Mg3CoCr8F48 (space group P-1) by r2SCAN+rVV10 (remark: the magnetic order is undecided) => maximum atomic magnetic moment μ_max 3.05 μB, magnetisation μ0M 0.08 T, absolute DOS spin polarization at EF 100 %, energy of the lowest non-ferromagnetic order relative to the ferromagnetic state -8 meV per magnetic atom
rhombohedral Ca8In16O31Se (space group R3m) by r2SCANh => calculated energy band gap 2.81 eV
hexagonal LaScNiP2 (space group P63mc), (10-10) surface, spin-restricted by r²SCAN => work function Φ 3.80 eV
cubic ZnPd3P16F48 (space group F-43m) by r2SCAN+rVV10 => formation energy per atom -2.38 eV per atom
chalcopyrite magnesium germanium diphosphide by evGW0 from r2SCAN => minimum direct band gap (evGW0) 2.39 eV; vs observed: MgGeP2 (sphalerite, F-43m): band gap = 2.0 eV
L12 ScGa3 by DFT-LDA => calculated energy band gap 0.00 eV; vs observed: band gap = 0 eV (a metal, no gap)
rhombohedral thiazyl fluoride trimer (N3S3F3) (space group R-3), C at the N position (C(N)) by the study of a defect (r2SCAN+rVV10, against HSE06's band edges) => defect formation energy for a midgap Fermi level, minimized over the allowed atomic chemical potentials 2.60 eV
antiperovskite Ba3SnO (space group Pm-3m), (211) surface by r2SCAN+rVV10 => surface energy per unit area 0.72 J/m2